Simulation summary

Compound & Symmetry & Functional & Maximum local spin moment [μ_B] & experiment \\
\hline
cesium manganese triiodide (CsMnI$_{3}$) & P6$_{3}$/mmc & TPSS & 4.503 & ordered moment 3.7 μB (for Mn, at a low temperature, by neutron scattering) \\